Calculated properties

crystal & space group & system & expt. & method & remark & computed smallest direct gap [eV] \\
\hline
AlGa$_2$In$_2$As$_5$ & Cm & +1.5% uniaxial strain along [001] & - & PBE+D3(BJ) & - & 0.171 \\
GaAl$_2$InO$_6$ & R3 & - & - & GW (G0W0 from PBEsol) & - & 5.404 \\
AlSc$_2$N$_3$ & I$\bar{4}$m2 & - & - & PBEsol0 & - & 4.281 \\
TiHfSrBaO$_6$ & P4/nmm & on the lattice of BaSrHfZrO6 & - & PBEsol & - & 1.605 \\
Al$_2$YSc$_4$N$_7$ & R3m & at 12 GPa & - & optB88-vdW & doubtful: the gap is so narrow that the bands may be crossed or inverted & 0.965 \\
CsRbZrF6 & P-3m1 & -1.5% uniaxial strain along [1-100] & - & PBE & - & 6.991 \\
In$_2$Ge$_2$O$_7$ & Fd$\bar{3}$m & - & In2Ge2O7 (C2/m): band gap 4.43 eV & HSE06@PBE & - & 3.131 \\
PtS$_2$ & - & isolated sheet & - & PW91+SOC & - & 1.858 \\
GaAlO3 & R-3c & - & GaAlO3 (alloy, R-3c): band gap 6.45 eV (film, XPS energy-loss onset) & HSE06@PBE & - & 4.768 \\
Al$_3$P$_2$As & P3m1 & +1% uniaxial strain along [0001] & - & PBE & - & 2.287 \\
Mo$_2$Nb$_2$O$_{11}$ & R$\bar{3}$m & on the lattice of V2Mo2O11 & - & HSEsol & - & 3.524 \\
ZnMg$_3$F$_8$ & Cmmm & - & - & PBEsol & - & 5.669 \\
La2Lu2N3F3 & Pm & +2% biaxial strain in the (001) plane & - & mBJ & - & 2.974 \\
LuYO$_3$ & R3c & +1.5% uniaxial strain along [11-20], other dimensions held & - & PBEsol & - & 4.131 \\
ZnAu$_2$SiS$_4$ & I$\bar{4}$2m & at 4 GPa & - & PBE0@PBE & - & 2.140 \\
In2Ga3AsN4 & P1 & +2.4% uniaxial strain along [001] & - & HSE06@PBE & - & 1.083 \\
Mg4ZnO5 & I4/m & - & - & HSE06@PBE & - & 5.638 \\
InBAl$_2$N$_4$ & P$\bar{4}$2m & - & - & LDA & - & 2.291 \\
SnPb$_2$SeTe$_2$ & Cm & -0.75% biaxial strain in the (100) plane & - & PBEsol & doubtful: the gap is so narrow that the bands may be crossed or inverted & 0.144 \\
AlGa$_3$P$_4$ & P$\bar{4}$m2 & - & - & GW (G0W0 from PBE) & - & 2.163 \\
GaInO$_3$ & R32 & - & GaInO3 (β-Ga2O3 type, C2/m): band gap 3.3 eV (approximate) & RPBE & - & 1.729 \\
TiSiC2 & P63mc & +3.38% shear strain between [1-100] and [0001] & - & GLLB-SC & - & 1.999 \\
ZnMg$_3$O$_4$ & C2/m & - & - & HSE06@PBE & - & 5.226 \\
TiPbO$_3$ & I4/mcm & at 16 GPa & - & PBE & - & 1.431 \\
SiO2 & Fddd & +0.5% uniaxial strain along [100] & unstrained SiO2 (P42/mnm): optical gap 8.75 eV (single crystal, 290 K, optical absorption threshold) & PBEsol & - & 5.590 \\
Be$_3$CdS$_2$Se$_2$ & P3m1 & at 8 GPa & - & PBE & - & 0.968 \\
ZnBeSeTe & P3m1 & - & - & WC & - & 1.392 \\
HfSiO$_4$ & Fmmm & - & - & PBE0@PBE & - & 6.690 \\
CuAu-type GaInP$_2$ & - & - & Ga0.5In0.5P (alloy, F-43m): band gap 1.9 eV (298 K, direct, random alloy (disordered Ga/In)) & PBE0 & - & 2.688 \\
ZrO$_2$ & P4$_2$/nmc & at 2 GPa & ZrO2 (tetragonal, P42/nmc): smallest direct gap 5.87 eV (film, nanostructure, 5 nm layers in Al2O3 nanolaminate, Al2O3 absorption subtracted, optical transmission and reflection) & PBEsol & - & 4.131 \\
BaCl$_2$ & Fm$\bar{3}$m & on the lattice of SrCl2 & - & GW (G0W0 from PBE) & - & 7.996 \\
TiZrBa$_2$O$_6$ & Fm$\bar{3}$m & - & - & HSE06 & - & 3.857 \\